In experiments on BiSiTe3 (R-3), the band gap is 0.25 eV (infrared absorption edge). When BiSiTe3 (R-3) is calculated with HSE06, the calculated E_g^dir is 1.24 eV, the calculated fundamental gap including spin–orbit effects is 0.40 eV and the calculated spin-orbit-corrected direct band-gap energy is 0.40 eV. When Cu3AsO4 (P-43m) is calculated with HSE06, the calculated E_g^dir is 0.88 eV, the calculated fundamental gap including spin–orbit effects is 0.36 eV and the calculated spin-orbit-corrected direct band-gap energy is 0.81 eV.